Simulation summary

According to DFT (r2SCAN), Mg2Pt4AlGa3 intermetallic (Pmm2) has an average volume per atom of 17 Å3/atom.
At the DFT (LDA) level, MgB2S4 (I4/m) shows an average volume per atom of 16 Å3/atom.
At the DFT (PBEsol) level, the titanium aluminum oxide TiAlO3 (R3m) shows a magnetic moment of 0.2 μB/atom.
At the DFT (PBEsol) level, the gold indium tin antimonide Au4In3Sn3Sb2 (R3m) shows an average DOS within approximately ±0.4 eV of the Fermi level of 0.430 states/eV per atom.
According to DFT (r2SCAN), Nb15In intermetallic (Pm-3m) (+4.5% shear deformation between [001] and [110]) has a mean NN distance of 2.786 Å, a distance from indium to the closest atom in its first coordination shell of 2.916 Å and a longest In bond length in the first coordination shell of 3.315 Å.
At the hybrid DFT (HSE06) level, Al3NiRu intermetallic (P3m1) shows an elastic stiffness coefficient c33 of 294.4 GPa, an elastic stiffness coefficient c44 of 60.33 GPa, a VRH Poisson's ratio of 0.309, a polycrystalline longitudinal sound velocity of 6.513 km/s, a speed of sound (shear waves, polycrystal) of 3.427 km/s and a Θ_D (elastic) of 468.1 K.
At the DFT (PBEsol) level, Ag2Cu3CoSn2 (Pm) shows an average DOS within approximately ±0.2 eV of the Fermi level of 0.519 states/eV per atom.
At the r²SCAN+rVV10 level, TaCo2Al5 intermetallic (I4/mmm) (at p = 1.5 GPa) shows an average volume per atom of 13 Å3/atom.
At the DFT (PBEsol) level, MgHg3STe3 (Amm2) shows an arithmetic mean of the Voigt and Reuss shear moduli of 12.47 GPa, a VRH-averaged elastic modulus E of 34.12 GPa, a VRH Poisson's ratio of 0.368, a polycrystalline longitudinal sound velocity of 2.965 km/s, a speed of sound (shear waves, polycrystal) of 1.356 km/s and a Θ_D (elastic) of 143.6 K.
As measured, unstrained GdGa2 (P6/mmm) has a volume of 21.30 Å³/atom (diffraction). According to DFT (r2SCAN), GdGa2 intermetallic (P6/mmm) (ε_[1-100] = +1%, uniaxial) has an average volume per atom of 21 Å3/atom.
According to DFT (PBEsol), Hf2Zr2Pt3Au intermetallic (Fmm2) has an average volume per atom of 18 Å3/atom.
According to DFT (r2SCAN), the iron germanide Fe5Ge (P4/mmm) has an average volume per atom of 12 Å3/atom.
According to PBEsol+DMFT, AgAuNiSn intermetallic (P3m1) (at p = 5 GPa) has a long-time d-shell moment in the paramagnet (maximum over sites) of 0.055 μB, a maximum equal-time d-shell moment of 0.946 μB and a quasiparticle mass renormalization of 1.216.
According to SCAN+rVV10, Co2Ag3Ni3 intermetallic (Amm2) has a calculated energy gap of 0.0 eV.
According to rigid-ion Morse (force field), CaIrO3-type iron(III) oxide (-2.4% isotropic strain within the (001) plane) has a ΔE vs. the undeformed cell of 16.55 meV atom⁻¹ and a half-trace of the in-plane stress tensor (compression negative) of -12.66 GPa.
At the DFT (r2SCAN) level, GeSi13 (Cm) (ε_[010] = -0.8%, uniaxial) shows an average electron effective mass of 0.26 m_0.
At the MACE-MPA-0+D3(BJ) (machine-learned potential) level, the gallium aluminum telluride GaAlTe3 (Cmc2_1) shows a bulk modulus of 34 GPa.
In experiments on InS (Pnnm), the volume is 23.29 Å³/atom (diffraction). At the DFT (LDA) level, indium monosulfide (P-3m1) shows an average volume per atom of 25 Å3/atom.
At the DFT (r2SCAN) level, Ta7Pt6 intermetallic (R-3m) (under uniaxial strain of -1.5% in the [11-20] direction, other dimensions fixed) shows an average DOS within approximately ±0.4 eV of the Fermi level of 0.640 states/eV per atom, a ΔE vs. the undeformed cell of 6.089 meV atom⁻¹ and a uniaxial stress (tension positive) of -7.981 GPa.
At the DFT (PBEsol) level, the niobium nickel oxide Nb3NiO8 (Cm) shows a formation enthalpy of -2.3 eV/atom.
At the DFT (PBEsol) level, Cr8Co (I4/mmm) (+1.5% biaxial strain in the (001) plane) shows an average volume per atom of 11 Å3/atom.
According to BEEF-vdW, the chromium manganese telluride CrMn3Te8 (R-3m) has a magnetic moment of 0.9 μB/atom.
At the DFT (PBEsol) level, Ca5Bi2OSe (P4/mmm) shows an arithmetic mean of the Voigt and Reuss shear moduli of 31.91 GPa, a VRH-averaged elastic modulus E of 78.66 GPa, an elastic stiffness coefficient c11 of 97.89 GPa, an elastic stiffness coefficient c12 of 24.15 GPa and an elastic stiffness coefficient c13 of 25.08 GPa.
At the DFT (r2SCAN) level, VCo3Ni2 intermetallic (C2/m) (remark: doubtful: it includes the strain energy of another functional's geometry) shows a formation enthalpy of 0.0 eV/atom.
At the SG4 level, Mg4NiPdGe2 (P-6m2) (on the lattice of Mg4PtPdGe2) shows a calculated energy gap of 0.0 eV.
According to hybrid DFT (HSE06), CrMnRh4Al2 intermetallic (P4/mmm) has an average volume per atom of 14 Å3/atom.
According to DFT (PBEsol), Ni10CuPd intermetallic (P-6m2) has a magnetic moment of 0.6 μB/atom.
According to AM05, V4C2InSn (P-6m2) (remark: doubtful: it includes the strain energy of another functional's geometry) has a formation enthalpy of -0.4 eV/atom.
According to DFT (r2SCAN), Ag2P2S7 (C2/m) has an average distance from the S site to the atoms in its nearest-neighbour shell of 2.049 Å.
According to DFT (r2SCAN), Li2CdSTe (P3m1) (+4.5% isotropic strain within the (0001) plane) has an average volume per atom of 24 Å3/atom.
According to r²SCAN+rVV10, the strontium lead bromide SrPb2Br6 (R-3m) has a density of 5.097 g cm⁻³, a mean NN distance of 3.045 Å, an a-axis lattice constant of 4.469 Å, a lattice constant c of 55.47 Å and a ⟨d⟩ from the Sr site to its 6 NNs of 3.034 Å.
At the TM level, PtCoSn intermetallic (C2/m) shows an average DOS within approximately ±0.2 eV of the Fermi level of 0.465 states/eV per atom, a spin polarisation near the Fermi level of 0.63 % and a largest on-site spin moment of 1.473 μB.